First-principles data

r2SCAN+D3(BJ)-ATM run on Sr2ScO3Cl (space group P4/nmm) finished: lowest Γ-point phonon frequency excluding acoustic modes (imaginary reported as negative) = 55.78 cm⁻¹, direction-averaged optical dielectric constant = 3.584, mean long-wavelength refractive index = 1.893, signed birefringence (n_ε − n_ω) = -0.008
SevenNet-0 (machine-learned potential) run on BSi2Bi (space group I-42d, #122) (remark: without LO-TO splitting) finished: top zone-centre optical mode = 692 cm⁻¹
rSCAN run on hafnium niobium silicide Hf2NbSi (space group P4/mmm, #123), lattice parameters set to Hf2NbGa values finished: DOS within ~0.2 eV of E_F = 0.739 states/eV per atom, mean magnitude of the group velocity on the Fermi surface = 3.565 10⁵ m/s
HSE06 hybrid DFT run on mercury zinc telluride HgZn4Te5 (space group R3m, #160), P = 2 GPa (remark: without LO-TO splitting) finished: top zone-centre optical mode = 204 cm⁻¹
WC run on rubidium barium arsenide RbBaAs (space group P63/mmc, #194) finished: volume per atom = 33.6 Å³ per atom
r2SCAN-L run on Zn-Pd-Ag compound Zn3PdAg (space group C2/c, #15), P = 7.5 GPa finished: volume per atom = 14.2 Å³ per atom
DFT (PBEsol) run on W-Nb compound W2Nb (space group Cmmm, #65) finished: electron-phonon coupling strength λ = 0.204, electron MFP at room temperature = 22.36 nm
PET-MAD-S 1.6 (machine-learned potential) run on RbInF2Cl2 (space group P4/mmm) finished: lowest Γ-point phonon frequency excluding acoustic modes (imaginary reported as negative) = 53.53 cm⁻¹
DD-r2SCANH run on MgIn2Te4 (space group P-42m) finished: calculated band gap E_g = 1.87 eV
DFT (PBEsol) run on Lu-Cu-Au compound LuCu4Au (space group F-43m, #216) finished: Poisson's ratio (Voigt–Reuss–Hill average) = 0.346, polycrystalline longitudinal elastic wave velocity v_l = 4.121 km s⁻¹, polycrystalline transverse sound velocity = 2.001 km s⁻¹, θ_D^el = 277.5 K; vs experimental value: Debye temperature 265 K (polycrystal, calorimetric, relaxation calorimetry)
PET-MAD-S 1.6+D3(BJ) (machine-learned potential) run on radium strontium bromide RaSrBr4 (space group R-3m, #166), +3% (0001) biaxial strain, out-of-plane dimension fixed finished: strain-induced change in total energy = 11.84 meV atom⁻¹, direction-averaged in-plane stress σ_ip (positive for tension) = 1.618 GPa
optB88-vdW run on HfPt2Cu (space group P4/mmm) finished: E_form = -0.76 eV atom⁻¹
MACE-MPA-0 (machine-learned potential) run on Lu4SiGe3O14 (space group R-3m, #166) finished: E_form = -2.94 eV atom⁻¹
r2SCAN meta-GGA run on half-Heusler MgAuSn (remark: without LO-TO splitting) finished: top zone-centre optical mode = 209 cm⁻¹
r2SCAN+D3(BJ)-ATM run on SrGaAlTe2S2 (space group Pnc2, #30) finished: electron effective mass m* = 0.35 m₀
DFT (PBEsol) run on Mo-Ru-Al compound Mo2Ru3Al (space group P4/mmm, #123) finished: lowest Γ-point phonon frequency excluding acoustic modes (imaginary reported as negative) = 105.6 cm⁻¹
MS-B86bl run on Mn-Co-Ir-Sn compound MnCoIrSn (space group Pmmm, #47) (remark: doubtful: it relaxed to a cell whose proportions differ from the given one's by over 8%) finished: total magnetic moment per atom = 1.25 μB/atom
MN12-L run on Ca-Cd-La compound CaCd2La (space group Fm-3m, #225) finished: DOS within ~0.2 eV of E_F = 0.714 states/eV per atom, mean magnitude of the group velocity on the Fermi surface = 4.676 10⁵ m/s
r2SCAN+rVV10 run on Sn2ZrS3Te3 (space group P3m1, #156) finished: a-axis lattice constant = 3.861 Å, lattice parameter c = 19.14 Å, crystal density = 5.428 g/cm^3, average nearest-neighbor distance ⟨d_NN⟩ = 2.736 Å
r2SCAN+D3(BJ) run on orthorhombic silicon(IV) sulfide finished: calculated band gap E_g = 3.13 eV
r2SCAN meta-GGA run on NbV2Mo (space group F-43m) finished: electron-phonon coupling strength λ = 0.982, electron MFP at room temperature = 2.926 nm
HSE06 hybrid DFT run on ZnO (space group P42/mnm) finished: calculated band gap E_g = 2.53 eV; vs experimental value: ZnO (hexagonal, P63mc): band gap 3.3 eV
r2SCAN+D3(BJ)-ATM run on calcium metaniobate (space group C2/m, #12), biaxially strained by -1% in the (001) plane finished: calculated band gap E_g = 4.23 eV
r2SCAN meta-GGA run on D03 triiron silicide (remark: without LO-TO splitting) finished: top zone-centre optical mode = 346 cm⁻¹